* (1 0 0) tetragonal AsBaCdF surface [P4/nmm, #129], 4.4 Å film: DFT-r2SCAN VBM depth below vacuum 3.72 eV
* orthorhombic HgO4S [Pmn2_1, #31], two-dimensional crystal, 1 layer: DFT (LDA) VBM depth below vacuum 7.71 eV
* monoclinic In2SeTe [Cm, #8], two-dimensional crystal, 2 layers: HSE06@PBE VBM depth below vacuum 5.65 eV
* (11-20) trigonal Cd2SeTe surface [P3m1, #156], 4.5 Å film: HSEsol VBM depth below vacuum 6.33 eV
* tetragonal LaOCl [P4/nmm], (100) surface, 4.1 Å film: WC VBM depth below vacuum 7.00 eV
* (1 1 0) beta-Li3Sb surface, 9.3 Å film: HSEsol VBM depth below vacuum 4.19 eV [experiment: Li3Sb (α, Na3As type, P63/mmc): ionisation energy 3.9 eV (photoemissive threshold)]
* CaZnF4 [I41/a], (001) surface, 11.0 Å film: DFT (LDA) VBM depth below vacuum 8.63 eV
* (0001) α-quartz O2Si surface, 10.9 Å film: DFT (LDA) VBM depth below vacuum 8.65 eV [experiment: O2Si (amorphous): ionisation energy 9.4 eV]
* (1 1 0) zinc-blende GeSn surface, 10.8 Å film, hydrogen-capped: PBE+D3(BJ) VBM depth below vacuum 4.43 eV
* (1 0 0) t-O2Zr surface, 7.2 Å film: DFT-r2SCAN VBM depth below vacuum 6.31 eV
* ZrTiS2Se2 [Pm], sheet, 2 layers: optB88-vdW (remark: doubtful) VBM depth below vacuum 5.58 eV
* (11-20) trigonal AlAsIn2P2 surface [P3m1, #156], 8.3 Å film: HSE06@PBE VBM depth below vacuum 5.70 eV
* orthorhombic PbSe [Cmcm, #63], two-dimensional crystal, 3 layers: DFT (LDA) VBM depth below vacuum 4.72 eV
* (0 0 1) monoclinic S2Zr surface [P2_1/c, #14], 12.4 Å film: AM05 VBM depth below vacuum 5.17 eV [experiment: S2Zr (P-3m1): ionisation energy 6.9 eV (single crystal, (001) face, photoemission threshold)]
* BiSb2ScTe6, two-dimensional crystal: DFT-r2SCAN (remark: doubtful) VBM depth below vacuum 5.54 eV
* BiGeSbSe4, two-dimensional crystal: DFT-PBE (remark: doubtful) VBM depth below vacuum 5.59 eV
* (11-20) trigonal C2SiTi surface [P3m1, #156], 8.1 Å film: HSEsol VBM depth below vacuum 4.79 eV
* (1 1 0) tetragonal BaBiClSr surface [P4/mmm, #123], 9.9 Å film: DFT-r2SCAN VBM depth below vacuum 3.26 eV
* (1 1 0) TeZn surface, 13.1 Å film: WC VBM depth below vacuum 5.21 eV [experiment: ionisation energy 5.76 eV ((110) face)]
* (1 1 0) cubic AsB surface [F-43m, #216], 10.1 Å film: DFT-PBE VBM depth below vacuum 5.13 eV
* monoclinic BiSb3Se4Te2 [Pm, #6], two-dimensional crystal, 1 layer: HSE06@PBE VBM depth below vacuum 5.84 eV
* (0 1 0) ferroelectric NNaO2 surface, 10.8 Å film: DFT (LDA) VBM depth below vacuum 6.44 eV
* (1 1 0) monoclinic S2Se5Sn7 surface [C2/m, #12], 8.1 Å film: HSE06@PBE VBM depth below vacuum 5.04 eV
* Al2SSe, cadmium at the aluminum position (Cd_Al) (next to 1 Al and 3 S) in a sheet, 12.5% Cd: r2SCAN+D3(BJ) (remark: doubtful) VBM depth below vacuum 6.45 eV